| compound | symmetry | case | measured | method | remark | result |
|---|---|---|---|---|---|---|
| Al2InNAs2 | - | (11-20) thin film, about 8 Å thick (on the ordered crystal's own axes) | - | HISS | - | calculated minimum direct band gap 2.006 eV |
| Mo3TiS4Se4 | P3m1 | neutral missing Se atom (v_Se) (site 1 of 4), 36-atom cell | - | GFN1-xTB (tight binding) | doubtful: it relaxed to a cell whose proportions differ from the given one's by over 8% | N(E) within ~0.4 eV of E_F 0.308 states/eV per atom |
| Zn4Cd3S4Se3 | R3m | neutral interstitial O atom (O_i), 42-atom cell | - | PBEsol | - | calculated largest spacing between adjacent energy levels near the Fermi level 0.761 eV; calculated HOMO-LUMO energy gap ΔE_HL 0.761 eV |
| HgCd2S3 | P63mc | neutral interstitial H atom (H_i), 36-atom cell, from the pure elements | - | HSE06 | doubtful: it includes the strain energy of another functional's geometry | formation energy E_f 1.46 eV |
| Ga2AlB2As5 | Cm | (010) surface, 3.7 Å film | - | LDA | - | conduction band minimum below the vacuum level 4.27 eV |
| ordered Sr0.5Ca0.5Te2 | P4/nbm | - | - | r²SCAN | - | formation energy per atom -1.28 eV per atom |
| PdPt2Fe3 | - | (101) thin film, about 10 Å thick ({301} on the underlying tetragonal axes) | - | LDA | - | electron work function 4.75 eV |
| Pd3W | - | (100) thin film, about 9 Å thick ({0001} on the underlying hexagonal axes), with Ni for the outermost Pd | - | PBEsol | - | electron work function 5.06 eV |
| H2FePO5 | C2/c | N substituting for O (next to 2 H), 10% N | - | HSE06 | not the ground state | lattice parameter a 6.761 Å; b-axis length 7.860 Å; lattice parameter c 7.400 Å; average distance from the dopant site to its 2 nearest neighbors 1.038 Å; change in cell volume per atom -0.342 % |
| SnHgAg2S2Se2 | C2 | Br atom occupying a S lattice site (Br_S), 1 in 8 | - | PBEsol+D3(BJ) | - | calculated HOMO-LUMO energy gap ΔE_HL 0.000 eV |
| VNb2Hf2C5 | R-3m | - | - | r²SCAN | - | lattice parameter a 3.186 Å; lattice parameter c 38.43 Å |
| wadsleyite (Mg2SiO4) | Imma | In atom occupying a Mg lattice site (In_Mg) (site 1 of 3), 1 in 8 | - | MS-PBEl | doubtful: it includes the strain energy of another functional's geometry | substitutional energy 6.00 eV |
| Hf2VSe2S4 | C2/m | - | - | LDA | - | N(E) within ~0.4 eV of E_F 0.462 states/eV per atom; near-E_F spin polarization 71.49 %; largest atomic spin magnetic moment 1.021 μB |
| NiTa3S6 | P6322 | - | - | vdW-DF2 | - | N(E) within ~0.4 eV of E_F 0.491 states/eV per atom; near-E_F spin polarization 3.22 %; largest atomic spin magnetic moment 0.723 μB |
| Bi3Te2S | P-3m1 | Cr atom occupying a Bi lattice site (Cr_Bi) (next to 3 Bi), 1 in 18 | - | PBEsol | - | calculated HOMO-LUMO energy gap ΔE_HL 0.000 eV |
| HfTa4Si3 | I4/mcm | - | - | r²SCAN | - | V/N 16.1 Å³ per atom |
| La2Cu3Al | P63/mmc | - | - | HSE06 | - | N(E) within ~0.4 eV of E_F 0.379 states/eV per atom |
| (110)-oriented ScRbO2 surface | I-42d | 10.5 Å film | - | PBEsol | - | ionization potential 4.34 eV |
| Sc3Te4 | P-1 | Se atom occupying a Te lattice site (Se_Te) (4-fold site), 1 in 20 | - | HSE06 | - | N(E) within ~0.4 eV of E_F 0.368 states/eV per atom |
| Rb4K2AsBi | P3m1 | - | - | HSE06 | - | enthalpy of mixing ΔH_mix from the P-6m2 end members K6AsBi and Rb6AsBi 10.8 meV per atom |
| In4NP3 | Amm2 | neutral missing N atom (v_N), 32-atom cell, from the pure elements | - | HSE06 | doubtful: it includes the strain energy of another functional's geometry | formation energy E_f 0.53 eV |
| Al3NiRh2 | P4/mmm | neutral missing Al atom (v_Al) (14-fold site), 24-atom cell, from the pure elements | - | PBEsol | - | formation energy E_f 2.61 eV |
| ordered MoS1.5Se0.5 | Pmc21 | isolated sheet, 1 layer | MoS1.5Se0.5 (alloy, P63/mmc): optical gap 1.79 eV (1 layer, photoluminescence) | rVV10 | - | calculated energy gap 1.55 eV |
| Ni3Mg2As | P63/mmc | Ag atom occupying a Mg lattice site (Ag_Mg), 1 in 12 | - | mBEEF | - | N(E) within ~0.4 eV of E_F 0.480 states/eV per atom |
| PtIrBa6 | R-3 | - | - | PET-OMat-S (machine-learned potential) | - | compression modulus 18 GPa |
| PtIn2 | Fm-3m | - | - | PBEsol+SOC | - | N(E) within ~0.4 eV of E_F 0.393 states/eV per atom |
| TaRh2 | Cmcm | (001) surface, 5.8 Å film | - | r²SCAN+SOC | - | N(E) within ~0.2 eV of E_F 0.817 states/eV per atom |
| AlCoTi | P-62m | - | - | PBEsol | - | formation energy per atom -0.53 eV per atom |
| Pd3Na2O4 | Immm | Cu atom occupying a Pd lattice site (Cu_Pd) (site 2 of 2), 1 in 12 | - | PBEsol | - | total spin moment per cell 0.987 μB; largest atomic spin magnetic moment 0.479 μB |
| YCaO2Cl | C2/m | - | - | PBEsol | - | θ_D^el 274.5 K |
| Ga4PAs2Sb | P3m1 | - | - | TM | - | calculated HOMO-LUMO energy gap ΔE_HL 0.000 eV |
| TiVS3 | P21/m | P substituting for S (4-fold site), 1 in 18 | - | LDA | doubtful: it includes the strain energy of another functional's geometry | substitutional energy 1.65 eV |